cubic ZrCaO₃ was studied in DFT (PBE), where its a-axis lattice constant equals 4.136 angstrom. As measured, it has a = 4.02 Å (diffraction).